When Ga substituting for Si (next to 6 Co, 1 Mo and 6 Si) in MoCo3Si4 in R3 (1 in 16) is calculated with r2SCAN-L, the density of states within about 0.4 eV of the Fermi energy is 0.758 states/eV per atom.

We ran EV93 on AgPtSr4 in P4/mmm and found that its density of states within about 0.4 eV of the Fermi energy is 0.675 states/eV per atom.

We ran SCAN+rVV10 on substitutional Ge on the P site (site 3 of 3) in AsB5P3Sb in R3m (on 1 of 12 sublattice sites) (remark: doubtful: it includes the strain energy of another functional's geometry) and found that its ΔE_sub is 1.56 eV.

When C14 Laves phase ScTc2(10-10) surface in P6_3/mmc (9.0 Å thick) is calculated with GGA-PBEsol, the WF is 3.67 eV.

When Co16FeRu3Zr4 in P-43m is calculated with GGA-PBEsol, the density of states within about 0.4 eV of the Fermi energy is 1.299 states/eV per atom, the spin polarization near E_F is -47.83 %, the maximum local spin moment is 2.791 μB and the mixing enthalpy with respect to F-43m ZrFeCo4 and F-43m ZrRuCo4 is 2.439 meV per atom.

When a neutral missing Th atom in InPtTh in P-62m (27-atom supercell, referenced to the pure elements) is calculated with r²SCAN, the defect formation energy is 3.27 eV.

We ran HSE06+D3(BJ) on P substituting for S (site 3 of 3) in Sn4S3Se3Te2 in Pm (1 in 6) and found that its density of states within about 0.4 eV of the Fermi energy is 0.138 states/eV per atom.

We ran GGA-PBEsol on Ti2VGe2 in P4/mbm and found that its average volume per atom is 15.0 Å³ per atom.

When Ag2InO4Sc(11-20) surface in P-3m1 (8.1 Å thick) is calculated with r²SCAN, the calculated band gap is 1.23 eV.

We ran LDA on a neutral Al interstitial in Zr3AlO in Cmcm (30-atom cell, from the pure elements) (remark: doubtful: it includes the strain energy of another functional's geometry) and found that its defect formation energy is 2.46 eV.

We ran HISS on rocksalt SSc in Fm-3m and found that its density of states within about 0.4 eV of the Fermi energy is 0.410 states/eV per atom.

We ran LDA on substitutional I on the Te site (site 1 of 5) in Ga7Te10 in R32 (on 1 of 20 sublattice sites) (remark: doubtful: it includes the strain energy of another functional's geometry) and found that its ΔE_sub is 0.32 eV.

We ran HSEsol on a thin (11-20)-oriented layer of CrLiSe2 (thickness ≈ 7 Å, indexed as {110} in the underlying cubic cell, Cu substituted for the outermost Li) and found that its maximum local spin moment is 3.195 μB.

We ran GGA-PBEsol on Cd2SnO4 in Pbam and found that its average volume per atom is 12.6 Å³ per atom. As measured, it has a volume of 12.51 Å³/atom (diffraction).

We ran MS1 on Al3CuRu2 in Pmma and found that its density of states within about 0.4 eV of the Fermi energy is 0.508 states/eV per atom.

We ran LDA on BiCaLi(100) surface in Pnma (11.5 Å thick) (remark: doubtful: it includes the strain energy of another functional's geometry) and found that its surface energy is 0.95 J/m².